[WC] L10 FePd (P4/mmm, No. 123): electronic density of states near the Fermi level (within about 0.2 eV) = 0.630 states/eV per atom, mean Fermi speed = 4.841 10⁵ m/s, spin polarisation near the Fermi level = -56.14 %, largest local spin magnetic moment μ_spin = 2.884 μ_B [lab value: ordered moment 3.01 μB (for Fe, extrapolated from room temperature to 0 K, by neutron diffraction)]
[vdW-DF-cx] TaMoN2 (P-6m2, No. 187), cell parameters taken from TaNbN2: electronic density of states near the Fermi level (within about 0.2 eV) = 0.478 states/eV per atom, mean Fermi speed = 4.562 10⁵ m/s
[r2SCAN+SOC] ZrTaC2 (R-3m, No. 166): electronic density of states near the Fermi level (within about 0.2 eV) = 0.273 states/eV per atom, mean Fermi speed = 7.618 10⁵ m/s
[PBEsol] Ge2SiC (Cm, No. 8) (remark: doubtful: the k-mesh, or the interpolation on it, may be too coarse): electronic density of states near the Fermi level (within about 0.2 eV) = 0.322 states/eV per atom